{"compound": "C2 Cs2 Pt1", "space_group": "P-3m1, No. 164", "system": "+4.5% uniaxial strain along [0001], other dimensions held", "method": "SCAN", "remark": "doubtful", "effective mass of electrons [m0]": 0.43}
{"compound": "Mn3 O7 Pb1", "space_group": "P21/m, No. 11", "method": "r²SCAN", "magnetization M [μB/atom]": 0.82}
{"compound": "O8 Si1 Sn3", "space_group": "R-3, No. 148", "system": "+3% uniaxial strain along [11-20]", "method": "r²SCAN", "volume per atom [A^3/atom]": 10.2}
{"compound": "Au1 Gd1 Ge3", "space_group": "Cmmm, No. 65", "method": "PBE+U", "highest spin magnetic moment among all atomic sites [μB]": 6.920}
{"compound": "PtNi3GeSi", "space_group": "P3m1", "method": "PET-OMat-S (machine-learned potential)", "remark": "without LO-TO splitting", "highest phonon wavenumber at q = 0 (without LO–TO splitting) [cm-1]": 348}
{"compound": "SiO2", "space_group": "P6222", "system": "-1% biaxial strain in the (10-10) plane", "method": "MACE-MPA-0 (machine-learned potential)", "strain energy [meV atom⁻¹]": 1.880, "average in-plane stress (tensile positive) [GPa]": -2.158}
{"compound": "rutile TiO2", "space_group": "P42/mnm", "system": "+1.5% biaxial strain in the (001) plane", "method": "PBE", "remark": "doubtful", "effective mass of electrons [m0]": 0.86, "measured": "unstrained TiO2 (anatase, I41/amd): electron mass 1 m_e (approximate)"}
{"compound": "Al3GaO6", "space_group": "R3", "method": "RPBE", "remark": "doubtful: it includes the strain energy of another functional's geometry", "formation enthalpy [eV/atom]": -2.49}
{"compound": "lanthanum(III) iodide", "space_group": "P63/m, No. 176", "method": "PET-MAD-S 1.6 (machine-learned potential)", "remark": "without LO-TO splitting", "highest phonon wavenumber at q = 0 (without LO–TO splitting) [cm-1]": 114}
{"compound": "type-VIII clathrate elemental silicon", "system": "at 2 GPa", "method": "PBE0@PBE", "calculated minimum vertical band gap [eV]": 2.640, "measured": "Si (Fd-3m) at ambient pressure: smallest direct gap 3.4 eV (300 K)"}
{"compound": "Ge2 Pb1 Si1", "space_group": "P-4m2, No. 115", "method": "PBEsol", "unit-cell edge length a [angstrom]": 4.146, "lattice constant c [angstrom]": 6.015, "mass density [g/cm³]": 6.110, "mean NN distance [angstrom]": 2.508, "shortest bond length from Ge to its first coordination sphere [angstrom]": 2.451, "longest Ge bond length in the first coordination shell [angstrom]": 2.682}
{"compound": "Ga1 P1 V1", "space_group": "P-62m, No. 189", "method": "MACE-MPA-0 (machine-learned potential)", "remark": "without LO-TO splitting", "highest phonon wavenumber at q = 0 (without LO–TO splitting) [cm-1]": 402}
{"compound": "TiNbGe2Si2", "space_group": "C2", "system": "-1% uniaxial strain along [100]", "method": "PBEsol", "calculated VBM–CBM gap [eV]": 0.00}
{"compound": "magnesium antimonate", "space_group": "P-421m, No. 113", "method": "HSE06", "calculated VBM–CBM gap [eV]": 1.76, "measured": "MgSb2O6 (P42/mnm): optical gap 4.05 eV (the middle of three measurements from 3.86 to 4.3 eV, at an unstated temperature)"}
{"compound": "Cu3 Ni1", "space_group": "Cmmm, No. 65", "system": "at 6 GPa", "method": "r²SCAN", "longest Ni bond length in the first coordination shell [angstrom]": 2.851, "relative volume change [%]": -3.124}
{"compound": "PdInAl", "space_group": "F-43m", "method": "SevenNet-0 (machine-learned potential)", "incompressibility [GPa]": 91}